Calculated properties

YTi4Cu3O12 [Im-3]; PBE; lattice constant a 7.472 Å; density 5.278 g/cm³; mean distance to the nearest neighbour 2.013 Å; shortest distance from Cu to its first shell of neighbours 2.018 Å; longest distance from Cu to its first shell of neighbours 2.018 Å
orthorhombic Hg$_{4}$S$_{2}$SeTe [#47]; PBEsol; density 9.746 g/cm³; lattice constant a 3.999 Å; lattice constant b 5.690 Å; mean distance from the Hg site to its 6 nearest neighbours 2.838 Å
HfZr2NbO8 [Pmm2]; LDA (remark: doubtful); density of states within about 0.4 eV of the Fermi level 0.258 states/eV per atom
OsFe3B8 [Amm2]; SevenNet-l3i5 (machine-learned potential); shear modulus (Hill average) 98.95 GPa; Young's modulus (Hill average) 261.5 GPa
SnSiSb2 [R3m]; LDA (remark: doubtful: differences from other cells or methods may come from unequal k-meshes, smearings or other settings); lowest optical phonon at the zone centre (negative if imaginary) 36.94 cm⁻¹
PbCaSb4O12 [P-31m], +2% uniaxial strain along [1-100]; PBEsol; lattice constant a 5.353 Å; lattice constant c 10.32 Å; density 6.092 g/cm³; mean distance to the nearest neighbour 2.049 Å; shortest distance from Ca to its first shell of neighbours 2.390 Å; longest distance from Ca to its first shell of neighbours 2.410 Å
B1 PbSe; r2SCAN+rVV10; bulk modulus 56 GPa [measured: bulk modulus 50 GPa]
monoclinic MnPS$_{3}$ [#12]; r2SCAN; largest spin moment on one atom 4.252 μB [measured: ordered moment 4.43 μB (monoclinic layered, antiferromagnetic, for Mn, neutron powder diffraction)]